Calculated properties

We ran DFT (PBEsol) on ordered SnS₀.₅Te₀.₅ in Cm and found that its average volume per atom is 27.1 Å³/atom.
When Ga₂InPAs₂ in Imm2 (-2% biaxial strain in the (001) plane) is calculated with rSCAN, the m_e* is 0.06 m0.
We ran HSEsol on a 2D sheet of WCu₂S₂Se₂ (-1.6% biaxial strain in its plane) (remark: doubtful) and found that its electron affinity χ is 4.05 eV.
When TiZrPb₂O₆ in I4mm (-2% biaxial strain in the (001) plane) is calculated with SCAN, the theoretical E_g is 2.64 eV.
When Sb2SSeI2 in Pmn21 (-2% biaxial strain in the (001) plane) is calculated with PBE+D3(BJ), the lattice parameter a is 4.000 Å, the b-axis length is 8.376 Å, the c is 10.46 Å, the crystallographic density D_x is 5.762 g/cc, the mean distance to the closest neighbouring atom is 2.771 Å and the min. I–1NN distance is 3.128 Å.
We ran PET-OMAD-S+D3(BJ) (machine-learned potential) on Ti₂SrBaO₆ in Pmm2 and found that its average volume per atom is 11.9 Å³/atom.
We ran DFT (PBEsol) on FeSrCO₂ in P4/mmm (-4.5% uniaxial strain along [001]) and found that its average volume per atom is 11.2 Å³/atom.
When TiVHf₂Si₄ in Pm is calculated with rev-vdW-DF2, the N(E) within ~0.2 eV of E_F is 0.483 states/eV per atom.
We ran DFT (PBEsol) on BiSnNi₂ in P-6m2 and found that its crystallographic density D_x is 10.43 g/cc, its mean distance to the closest neighbouring atom is 2.561 Å, its lattice parameter a is 4.006 Å, its c is 5.098 Å and its average of the 8 shortest interatomic distances from the Ni site is 2.618 Å.
When SnHfO₄ in P-4m2 is calculated with DFT (PBEsol), the average volume per atom is 11.2 Å³/atom.
When CoBiS₃ in P4mm (-2% uniaxial strain along [001]) is calculated with PET-OMat-S (machine-learned potential) (remark: doubtful: it relaxed to a cell whose proportions differ from the given one's by over 8%), the average volume per atom is 20.2 Å³/atom.
We ran HSE06@PBE on PbH₂ in Pnma and found that its theoretical E_g is 1.38 eV.
We ran DFT (PBEsol) on Pb₂SnS₃ in Immm (+4.5% biaxial strain in the (001) plane) (remark: without LO-TO splitting) and found that its highest optical phonon frequency at Γ is 209 1/cm.
When TaK₂SbO₆ in P4/mmm is calculated with SevenNet-l3i5 (machine-learned potential), the formation energy from the elements is -2.10 eV/atom.
We ran MACE-MPA-0 (machine-learned potential) on TaTiGe₂Si₂ in F222 (-1.6% biaxial strain in the (001) plane) and found that its strain-induced change in total energy is 8.690 meV atom⁻¹ and its mean in-plane stress (negative in compression) is -5.802 GPa.
We ran DFT (PBE) on MoP in P-6m2 (+1.2% biaxial strain in the (0001) plane) and found that its average volume per atom is 14.9 Å³/atom. Measurements on unstrained MoP (P-6m2) find a volume of 14.35 Å³/atom (diffraction).
When a 2D sheet of ordered AlSe₀.₅S₀.₅ is calculated with hybrid DFT (HSE06), the theoretical smallest valence-to-conduction band gap at the same k-point is 3.513 eV.
When SnTiO₄ in Pnc2 is calculated with DFT (LDA), the theoretical E_g is 2.83 eV.
When SrKBr₃ in P4/mbm is calculated with DFT (PBE), the C33 is 47.51 GPa, the C44 is 5.86 GPa and the Poisson's ratio (Hill) is 0.322.
When ZnSe (-1.5% biaxial strain in the (001) plane) is calculated with DFT (r2SCAN), the strain-induced change in total energy is 3.094 meV atom⁻¹ and the mean in-plane stress (negative in compression) is -1.305 GPa.
When CuAu-ordered In₀.₅Ga₀.₅P in P-4m2 is calculated with SevenNet-0 (machine-learned potential), the B_0 is 66 GPa.
We ran DFT (PBE) on GaIn2N3 in P-3m1 (on the lattice of AlIn2N3) (remark: doubtful) and found that its m_e* is 0.09 m0.
We ran DFT (LDA) on GaFeCs₂S₄ in C2 (-3% biaxial strain in the (001) plane) and found that its largest local spin magnetic moment μ_spin is 3.278 Bohr magnetons, its strain-induced change in total energy is 7.237 meV atom⁻¹ and its mean in-plane stress (negative in compression) is -1.426 GPa.
We ran hybrid DFT (HSE06) on YErV2O8 in I-4 (+3% biaxial strain in the (001) plane) and found that its largest local spin magnetic moment μ_spin is 2.958 Bohr magnetons.
When Pb₅Zn₃O₈ in Imm2 is calculated with DFT (PBEsol), the crystallographic density D_x is 7.468 g/cc, the mean distance to the closest neighbouring atom is 2.100 Å, the lattice parameter a is 5.623 Å, the b-axis length is 5.663 Å, the c is 19.00 Å and the average of the 4 shortest interatomic distances from the Zn site is 1.995 Å.
When Al₂In₃Sc₂N₇ in R3m (+1.5% uniaxial strain along [0001]) is calculated with DFT (PBEsol), the m_e* is 0.50 m0.
We ran HSE06@PBE on ordered Mg₀.₅Zn₀.₅O in P3m1 (+3% biaxial strain in the (11-20) plane, other dimensions held) and found that its theoretical E_g is 3.31 eV. In experiments on Mg0.5Zn0.5O (alloy, P63mc), the band gap is 4.5 eV (film).
When ZrSiO₄ in F-43m is calculated with DFT (r2SCAN), the average volume per atom is 23.4 Å³/atom. In experiments on ZrSiO4 (I41/amd), the volume is 10.95 Å³/atom (diffraction).
When ordered Hf₀.₅Zr₀.₅Se₂ in P-3m1 is calculated with PBE0@PBE, the theoretical smallest valence-to-conduction band gap at the same k-point is 2.681 eV.
When CdIn2Se4 in Fd-3m (on the lattice of CdIn2S4) is calculated with DFT (PBE), the hole effective mass m_h* harmonically averaged over directions is 0.677 m0.
We ran GW (G0W0 from PBE) on TiRuTe in F-43m (+4.5% biaxial strain in the (111) plane) and found that its theoretical smallest valence-to-conduction band gap at the same k-point is 0.722 eV.
We ran CHGNet 0.3.0 (machine-learned potential) on zinc-blende AlAs in F-43m (-2.4% uniaxial strain along [001]) and found that its average volume per atom is 23.4 Å³/atom. When unstrained AlAs (F-43m) is measured, the volume is 22.67 Å³/atom (diffraction).